Simulation summary

alpha-PbAlO4B by r2SCAN+U+rVV10 -> ΔHf -2.61 eV per atom
Ti3Ni2B6 (Cmmm) by r2SCAN meta-GGA -> net magnetization 0.00 μ_B/atom
triclinic TiHf2O5 (P-1) by r2SCAN+U -> density 7.98 g/cm^3, signed distance to the hull of all other phases (positive above) 101 meV atom⁻¹
rhombohedral NaBO2 (R-3c) by the RPA on the volume (on PBEsol's orbitals) -> RPA atomic volume 10.85 A^3/atom; vs expt.: volume 11.08 Å³/atom (diffraction)
Cu2TeS3 (P-1), no spin by r2SCAN+rVV10 -> ΔHf -0.14 eV per atom
monoclinic SnNiCaN2 (Pm) by r2SCAN meta-GGA (remark: the magnetic order is undecided) -> net magnetization 0.13 μ_B/atom
triclinic Ba2Cl3F13 (P1) by r2SCAN meta-GGA -> density 3.11 g/cm^3, cohesion energy 2.90 eV per atom
orthorhombic LiK3Ge4 (Pnma) by HSE06 hybrid DFT -> calculated band gap 1.66 eV